| Compound | Symmetry | System | expt. | Method | Remark | Calculated smallest direct gap [eV] |
|---|---|---|---|---|---|---|
| Ge2BiScS5 | P3m1 | on the lattice of Ge2BiGaS5 | - | GW (G₀W₀@PBE) | - | 1.128 |
| ordered Hf0.5Zr0.5SiO4 | I-4m2, tetragonal | - | - | PBE0@PBE | - | 7.989 |
| pyrochlore ytterbium titanate | - | (001) biaxial strain, ε_∥ = +4.5%, ε_⊥ = 0 | - | DFT-PBEsol | 4f levels left out | 2.291 |
| CdHgS2 | P3m1 | +2% uniaxial strain along [11-20], other dimensions held | - | HSE03 | - | 0.864 |
| BiSb3Se6 | - | nanosheet | - | hybrid DFT (HSE06) | doubtful: the cells may differ in a second way, such as a distortion that only some of them made, so their differences needn't come from the stated change | 1.851 |
| Al2NP | P3m1, trigonal | ε_biax = +1.5% in the (0001) plane | - | DFT (r2SCAN) | doubtful: the gap is so narrow that the bands may be crossed or inverted | 0.076 |
| AgCuO | Cmme, orthorhombic | - | - | GW (G₀W₀@LDA) | doubtful: the step to a band edge, which was taken from another method's bands, may not hold here | 0.955 |
| ordered RuGe0.5Si0.5 | P21, monoclinic | uniaxial [010] strain of +1.5% | unstrained RuGe0.5Si0.5 (alloy, P213): band gap = 0.2 eV (electrical transport) | DFT-PBE | doubtful: the gap is so narrow that the bands may be crossed or inverted | 0.251 |
| ordered H2Mg0.5Cd0.5O2 | - | nanosheet | - | HSE06@PBE | - | 4.280 |
| HfSiO4 | P-3m1 | on the lattice of TiSiO4 | - | DFT-PBEsol | - | 3.978 |
| SnPtS4 | P2/m | +2% biaxial strain in the (100) plane, other dimensions held | - | GW (G₀W₀@PBE) | - | 1.800 |
| LiAlHf2O6 | Pmm2 | - | - | DFT-PBE | - | 2.784 |
| magnesium germanium nitride | R3m, rhombohedral | - | MgGeN2 (Pna21): band gap = 4.28 eV (film, optical transmittance) | DFT (r2SCAN) | - | 0.614 |
| Zr2SnSiO8 | I-4m2 | +1% biaxial strain in the (001) plane | - | HSE06@PBE | - | 5.144 |
| Ge7Si9 | Pm | - | - | GLLB-SC | - | 0.971 |
| coesite (silicon dioxide) | - | - | SiO2 (P42/mnm): optical gap = 8.75 eV (single crystal, 290 K, optical absorption threshold) | DFT-PBEsol | - | 5.749 |